Calculated properties

zinc-blende InSb, +3.6% uniaxial strain along [110] by HISS+SOC → calculated E_gap 0.28 eV; vs measured: unstrained InSb (F-43m): band gap = 0.16 eV
SnSSe [I212121] by WC → calculated E_gap 1.61 eV; vs measured: SnSSe (alloy, P-3m1): band gap = 1.59 eV (nanostructure, diffuse reflectance)
β-cristobalite SiO2 [I-42d] by HSE → calculated E_gap 7.69 eV; vs measured: SiO2 (amorphous, fused silica): band gap = 8.9 eV
Cd2HfSnO6 [R3], -3% biaxial strain in the (0001) plane by TM → calculated E_gap 2.14 eV
BeHgZnS3 [Imm2], -1.5% biaxial strain in the (100) plane by ωB97X → calculated E_gap 7.19 eV
MgMo2O4 [Fd-3m], at 12 GPa by MS-PBEl → calculated E_gap 0.00 eV
As2Se5 [Fdd2] by r²SCAN → calculated E_gap 2.28 eV
NaBa4AuC2O10 [I-42m], at 12 GPa by DD-RSH-CAM → calculated E_gap 6.48 eV
In4TeSe2S [Cm], -3% biaxial strain in the (100) plane by HSE06+D3(BJ) → calculated E_gap 1.69 eV
Ti6MoSn [Pm-3] by HSE → calculated E_gap 0.00 eV
V2NAs [P63/mmc] by HISS+SOC (remark: doubtful: it relaxed to a cell whose proportions differ from the given one's by over 8%) → calculated E_gap 0.00 eV
TiNBr [R-3m] by DD-RSH-CAM → calculated E_gap 1.80 eV